Formula & Symmetry & Case & Method & Result & observed \\
\hline
Al₄CO₄ & #36 & biaxially strained by -0.5% in the (001) plane & DFT-HSE06 & theoretical min. direct gap 5.384 eV & - \\
Mg4ZnO5 & C2/m & - & SG4 & theoretical min. direct gap 3.823 eV & - \\
SnSi₃ & #44 & -1.6% strain applied along the [001] axis & DFT-HSE06 & theoretical min. direct gap 0.784 eV; elastic strain energy 2.617 meV atom⁻¹; uniaxial stress (tension positive) -2.238 GPa & - \\
SiO₂ & #182 & +2.4% [0001] uniaxial strain, lateral dimensions fixed & SCAN+rVV10 & theoretical min. direct gap 6.005 eV & unstrained SiO2 (P42/mnm): optical gap 8.75 eV (single crystal, 290 K, optical absorption threshold) \\
Pb₃GeO₈ & #148 & constrained to the Sn₃GeO₈ lattice & MVS & theoretical min. direct gap 1.481 eV & - \\
LuScSe₂O₆F₂ & #6 & - & DFT-PBEsol & theoretical min. direct gap 3.756 eV & - \\
Pb₂ZnO₂I₂ & #12 & - & r2SCAN+rVV10 & theoretical min. direct gap 2.791 eV & - \\
Sr4SeTe3 & Cmmm & - & mBJ & theoretical min. direct gap 2.450 eV & - \\
Cu2HgSiSe4 & I-42m & -3% biaxial strain in the (001) plane & HISS+SOC & theoretical min. direct gap 1.674 eV; elastic strain energy 11.24 meV atom⁻¹; average in-plane stress (tensile positive) -2.743 GPa & - \\
Zn₅S₂Se₃ & #44 & - & TPSSh & theoretical min. direct gap 2.407 eV & ZnS0.4Se0.6 (alloy, F-43m): band gap 2.83 eV (film, optical transmittance) \\
Hf₃S₅Se & #8 & - & rev-vdW-DF2 & theoretical min. direct gap 1.025 eV & Hf3S5Se (alloy, P-3m1): band gap 1.73 eV (300 K, optical absorption edge) \\
TiGeO₄ & #119 & +2% equibiaxial strain in (001), other strain components zero & DFT-r2SCAN & theoretical min. direct gap 2.962 eV & - \\
Ga₂AlSb₃ & #20 & - & DFT-HSE06 & theoretical min. direct gap 1.169 eV & - \\
GaAlN2 & R-3m & at 12 GPa & DFT-PBEsol & theoretical min. direct gap 3.117 eV & - \\
Mg₄PbSiO₈ & #156 & - & DFT-HSE06 & theoretical min. direct gap 3.635 eV & - \\
Zr₂PtS₆ & #164 & +2% strain applied along the [11̄00] axis & HSE06+D3 & theoretical min. direct gap 1.988 eV; elastic strain energy 3.858 meV atom⁻¹; uniaxial stress (tension positive) 2.946 GPa & - \\
AlSb₃S₂Se₄ & #8 & - & DFT-PBEsol & theoretical min. direct gap 1.163 eV & - \\
Pb₃Zn₂SeSTe₃ & #8 & - & DFT-PBEsol & theoretical min. direct gap 0.692 eV & - \\
BaAgAsO₄ & #63 & - & r2SCANh & theoretical min. direct gap 3.708 eV & - \\
K2CdO2 & I4/mmm & - & PBEsol+D3 & theoretical min. direct gap 1.665 eV & - \\
Al₄Se₃S₃ & #8 & +0.5% strain applied along the [001] axis & HSE06+D3(BJ) & theoretical min. direct gap 2.357 eV; elastic strain energy 0.177 meV atom⁻¹; uniaxial stress (tension positive) 0.556 GPa & - \\
Ca₂MgAsSb & #36 & P = 4 GPa & revM11 & theoretical min. direct gap 6.272 eV & - \\
scheelite LuNbO4 & I41/a & +1% biaxial strain in the (001) plane & DFT-HSE06 & theoretical min. direct gap 5.426 eV & - \\
Cd₃MgSe₃Te & #156 & - & DFT-HSE06 & theoretical min. direct gap 1.592 eV & - \\
LaYO₄ & #8 & constrained to the LuYO₄ lattice & r2SCAN0 & theoretical min. direct gap 6.845 eV & - \\
ZnTlAlS4 & I-4 & - & DFT-HSE06 & theoretical min. direct gap 2.391 eV & - \\
scheelite SrWO₄ & #88 & -0.75% strain applied along the [110] axis & HISS & theoretical min. direct gap 6.849 eV & - \\
AlBN2 & R3m & at 1.5 GPa & DFT-HSE06 & theoretical min. direct gap 5.427 eV & - \\
GaAlPAs & #160 & -2% strain applied along the [0001] axis & rSCAN & theoretical min. direct gap 1.491 eV & - \\
PdSe₆Br₂ & #2 & - & rVV10 & theoretical min. direct gap 0.595 eV & - \\
GeSiO4 & C2221 & - & HSE03 & theoretical min. direct gap 6.172 eV & - \\
Mg2AgGaTe4 & I-42m & - & DFT-PBEsol & theoretical min. direct gap 1.182 eV & - \\